GGA-PBE run on Co2Cu3 (R-3m), -0.5% biaxial strain in the (0001) plane finished: strain along the (0001) plane normal = 0.305 %
LDA run on InGaZnO4 (R3m, no. 160) finished: harmonic mean of the directional hole effective masses = 1.043 m0
GGA-PBEsol run on anti-ThCr2Si2-type Gd2BiO2 finished: density of states N(E) averaged over approximately EF ± 0.2 eV = 0.139 states/eV per atom, spin polarisation in the vicinity of the Fermi level = -10.14 %, maximum spin magnetic moment on a single atom = 6.768 Bohr magnetons
MACE-MPA-0 (machine-learned potential) run on Na2WO4 (Fd-3m, no. 227), +1.6% biaxial strain in the (001) plane finished: strain energy per atom = 2.044 meV/atom, average in-plane stress (σxx + σyy)/2 (tensile > 0) = 1.349 GPa
GGA-PBEsol run on ordered MgIn0.5Ga1.5O4 (R-3m, no. 166), +1.6% biaxial strain in the (0001) plane finished: strain energy per atom = 5.272 meV/atom, average in-plane stress (σxx + σyy)/2 (tensile > 0) = 4.958 GPa
GGA-PBE run on ordered KTa0.5Nb0.5O3 (P4/mmm, no. 123) finished: formation energy = -2.58 eV/atom
SevenNet-0 (machine-learned potential) run on BaSrNb2O6 (P4/mmm) finished: bulk modulus B = 170 GPa
HSE06@PBE run on AlGaO3 (R3c, no. 161) finished: calculated smallest direct gap = 5.383 eV [experiment: AlGaO3 (alloy, R-3c): band gap 6.45 eV (film, XPS energy-loss onset)]
GGA-PBEsol run on ordered Si0.5Ge0.5 (C2/m, no. 12), +1.5% biaxial strain in the (100) plane, other dimensions held (remark: doubtful) finished: conduction-band effective mass = 0.10 m0
LDA run on Sn2ScTaO6 (P4/mmm, no. 123) (remark: doubtful) finished: conduction-band effective mass = 0.23 m0
PBE+D3(BJ) run on ordered W0.5Mo0.5S2 (P-6m2, no. 187), -2% uniaxial strain along [11-20] finished: frequency of the lowest Γ-point optical mode (negative values denote imaginary frequencies) = 33.51 cm^-1
GGA-PBEsol run on InBAl2N4 (Cm, no. 8) finished: V/N = 10.3 Å^3/atom